Ta2Si (I4/mcm); r2SCAN+rVV10; density of electronic states g(E) within roughly 0.2 eV on either side of the Fermi level 0.497 states/eV per atom
Sr2PbO4 (#11); DD-r2SCANH; theoretical direct band gap 4.368 eV; vs measured: Sr2PbO4 (orthorhombic Pbam): band gap 1.75 eV (powder, 300 K, UV-Vis diffuse reflectance)
SrRhGe2Si (#107); SevenNet-0 (machine-learned potential); stiffness matrix element C44 19.19 GPa; Poisson's ratio (Voigt–Reuss–Hill average) 0.409; polycrystalline longitudinal sound velocity 4.311 km/s; aggregate shear-wave velocity VS 1.690 km/s; ΘD (elastic) 210.7 K
ordered Si0.125Ge0.875 (#115), uniaxially strained by -3% along [110]; HISS; theoretical direct band gap 1.253 eV; energy difference ΔE with respect to the unstrained lattice 7.442 meV/atom; σ (uniaxial, tension positive) -3.527 GPa
ordered Cs0.5Rb0.5InCl3 (#8); GGA-PBEsol (remark: without LO-TO splitting); highest Γ-point phonon frequency 304 cm^-1
AgIrZn2 (I-4m2); r²SCAN; density of electronic states g(E) within roughly 0.2 eV on either side of the Fermi level 0.412 states/eV per atom; ⟨vF⟩ 6.367 10⁵ m/s; Drude plasma energy ħω_p averaged over directions 5.691 eV; basal-plane Drude plasma energy ħω_p 5.170 eV; Drude ħω_p (c-axis component) 6.611 eV; directionally averaged resistivity–mean free path product 10.43 10⁻¹⁶ Ω m²
wurtzite ZnTe (P63mc), +2.4% biaxial strain in the (10-10) plane; r²SCAN; lowest optical phonon frequency at Γ (imaginary shown as negative) 44.58 cm^-1; average high-frequency dielectric constant 7.727; direction-averaged n(0) 2.780; vs measured: unstrained ZnTe (F-43m): electronic permittivity 7.28 (300 K); unstrained ZnTe (zincblende, F-43m): refractive index 3.06 (single crystal, at 589 nm, 298 K)
Sn4ZrS4Se6 (#156); optB88-vdW; average volume per atom 25.7 Å³ per atom